First-principles data

Li₃WO₃F₃ (space group R3, No. 146) by DFT-r2SCAN → lowest optical phonon at the zone centre (negative if imaginary) 162.6 cm⁻¹, mean electronic relative permittivity 2.759, long-wavelength refractive index (mean over directions) 1.661, birefringence (extraordinary less ordinary index) -0.117
wurtzite InP (space group P63mc), +0.5% uniaxial strain along [1-100] by GLLB-SC → calculated band gap 1.4 eV [experiment: InP (P63mc): band gap 1.42 eV (nanostructure, 300 K, photoluminescence)]
SiGe₄C (space group P3m1, No. 156) by r²SCAN+D3(BJ) → density of states within about 0.2 eV of the Fermi level 0.071 states/eV per atom
InGaZnO4 (space group R3m), +1% uniaxial strain along [0001] by DFT-r2SCAN → volume 12 Å³ per atom
BaAg₂GeSSe₃ (space group P1, No. 1) by DFT-r2SCAN (remark: doubtful) → mean electron mass 0.45 electron masses
Pt₃Cd (space group P-6m2, No. 187) by DFT-PBEsol → elastic Debye temperature 244.5 K
Na₂AlI₃ (space group Immm, No. 71) by WC (remark: doubtful) → mean electron mass 0.32 electron masses
PbGe2Si5 (space group R3m) by DFT-HSE06 → density of states within about 0.2 eV of the Fermi level 0.047 states/eV per atom
La2SSe2 (space group Immm) by DFT-r2SCAN → volume 34 Å³ per atom
NaLi₂Sb (space group Fm-3m, No. 225) by mBEEF → volume 19 Å³ per atom
Pb₃O₄ (space group Pbam, No. 55), +1.5% biaxial strain in the (100) plane, other dimensions held by DFT-r2SCAN → energy relative to the unstrained cell 3.683 meV/atom, mean in-plane stress, positive in tension 2.210 GPa
NbPt2 (space group Immm) by rev-vdW-DF2 → density of states within about 0.2 eV of the Fermi level 0.555 states/eV per atom, mean Fermi velocity 6.132 10⁵ m/s